Ca3Si2 in P4/mbm
functional: r2SCAN meta-GGA
remark: metallic, and in good metals electrons carry most of the heat
bulk/shear modulus ratio: 1.35
longitudinal sound velocity: 6.34 km s⁻¹
transverse wave speed c_T: 3.87 km s⁻¹
mean sound velocity v_m: 4.27 km s⁻¹
Debye temperature θ_D: 427 K
minimum phonon thermal conductivity: 0.88 W m⁻¹ K⁻¹

Rb₂CoRh₂S₄ in No. 69
functional: r2SCAN meta-GGA
magnitude of the S quadrupole coupling constant: 7.43 MHz
highest S NQR frequency: 3.73 MHz

C₁₀H₁₀FNO₃S in No. 2
functional: r2SCAN+rVV10
distance to the convex hull: 276 meV/atom
cohesive energy: 4.84 eV per atom
calculated density: 1.59 g/cc

Ag(NH₃)CN in No. 57
functional: r2SCAN+rVV10
average volume per atom: 10.6 A^3/atom
measured: volume 11.67 Å³/atom (150 K, diffraction)

La₅Al₂Ge₂ in No. 64
functional: r2SCAN meta-GGA
mean Bader charge on lanthanum atoms: 1.29 e
mean Bader charge on aluminum atoms: -1.36 e
mean Bader charge on germanium atoms: -1.87 e

La₄Pt₃Cu in No. 25
functional: r2SCAN meta-GGA
remark: metallic, and in good metals electrons carry most of the heat
bulk/shear modulus ratio: 4.40
longitudinal sound velocity: 3.19 km s⁻¹
transverse wave speed c_T: 1.33 km s⁻¹
mean sound velocity v_m: 1.51 km s⁻¹
Debye temperature θ_D: 153 K
minimum phonon thermal conductivity: 0.38 W m⁻¹ K⁻¹

Y₂Ru₅SiB₂ in No. 127
functional: r2SCAN meta-GGA
wavelength of the dip in R(λ): 540 nm
reflectance at the local minimum of the reflection spectrum: 40 %

Mn2NiRh5 in Pbam
functional: r2SCAN meta-GGA
mean atoms-in-molecules (AIM) basin volume for Mn: 9.8 Å3
mean atoms-in-molecules (AIM) basin volume for Ni: 11.3 Å3
mean atoms-in-molecules (AIM) basin volume for Rh: 15.1 Å3

CaNiO₃ in No. 186
functional: r2SCAN+U
mean atoms-in-molecules (AIM) basin volume for Ca: 12.4 Å3
mean atoms-in-molecules (AIM) basin volume for Ni: 6.4 Å3
mean atoms-in-molecules (AIM) basin volume for O: 12.4 Å3

MgMn₄O₄F₆ in No. 1
functional: r2SCAN+U
distance to the convex hull: 75 meV/atom
calculated density: 4.07 g/cc

BaC2O4·2H2O in P21/c
functional: r2SCAN+rVV10
electron occupation of the 2p subshell per oxygen atom: 4.9
band center ε_2p − E_VBM of occupied O states: -3.19 eV

Hf2V3Ru in P63/mmc
functional: r2SCAN meta-GGA
nearest-neighbour bond length d(V–Ru): 2.56 Å
nearest-neighbour bond length d(Hf–V): 2.94 Å

La₃CoIn in No. 167
functional: r2SCAN meta-GGA
free-carrier plasma frequency: 3.72 eV
Fermi velocity v_F (rms): 4.27 ×10⁵ m/s
ρ·λ: 16.3 ×10⁻¹⁶ Ω m²
minimum plasma frequency: 3.67 eV
largest intraband plasma frequency: 3.80 eV
figure of merit ρλ along the optimal transport axis: 15.9 ×10⁻¹⁶ Ω m²

BaCaCdP₂ in No. 36
functional: r2SCAN+rVV10
magnitude of the Ca quadrupole coupling constant: 1.36 MHz
highest Ca NQR frequency: 0.288 MHz
electric field gradient V_zz at Cd: 6.14 ×10²¹ V/m²
asymmetry parameter of the electric field gradient at Cd: 0.69

C₈H₁₄F₂O₅ in No. 2
functional: r2SCAN+rVV10
conduction-band density-of-states effective mass: 6.8 m_0
effective density of states in the conduction band at 300 K: 4.5e+20 cm⁻³
CB1–CB2 separation: 0.02 eV
hole effective mass: 17 m_0
m*_DOS,h: 12 m_0
valence band effective density of states N_v at 300 K: 1.1e+21 cm⁻³

Ir₅Ga₂Si in No. 55
functional: r2SCAN meta-GGA
mean Bader charge on iridium atoms: -0.70 e
mean Bader charge on gallium atoms: 0.95 e
mean Bader charge on silicon atoms: 1.59 e

SrFeGa3 in Pm-3m
functional: r2SCAN meta-GGA
largest on-site spin moment (sphere-integrated): 1.89 μB

C₄H₉ClO₂S in No. 14
functional: r2SCAN+rVV10
nearest-neighbour bond length d(H–O): 1.02 Å
nearest-neighbour bond length d(C–H): 1.09 Å
nearest-neighbour bond length d(C–O): 1.22 Å
nearest-neighbour bond length d(C–S): 1.79 Å
nearest-neighbour bond length d(H–Cl): 1.90 Å

Ca₂GaN in No. 11
functional: r2SCAN meta-GGA
ε″ (interband, 3 eV): 6.0
ε″ (interband, 5 eV): 6.7

NbV₂Pt in No. 131
functional: r2SCAN meta-GGA
magnitude of the V quadrupole coupling constant: 1.64 MHz
highest V NQR frequency: 0.344 MHz

Fe5Rh6Zn in Immm
functional: r2SCAN meta-GGA
bulk elastic modulus: 212 GPa

Zr₂MnOs₃ in No. 166
functional: r2SCAN meta-GGA
400–700 nm absorption cross section per volume of a sphere in water in the small-particle limit: 11 μm²/μm³
700–1350 nm absorption cross section per volume of a sphere in water in the small-particle limit: 3.3 μm²/μm³

YNi₁₂B₆ in No. 36
functional: r2SCAN meta-GGA
average volume per atom: 9.9 A^3/atom

Gd₄Zn₅Ge₆ in No. 36
functional: r2SCAN meta-GGA
Gd-5d N(E_F) per eV per Gd atom: 0.10
Gd-4f N(E_F) per eV per Gd atom: 0.026
Zn-3d N(E_F) per eV per Zn atom: 0.004
Ge-4s N(E_F) per eV per Ge atom: 0.006
Ge-4p N(E_F) per eV per Ge atom: 0.084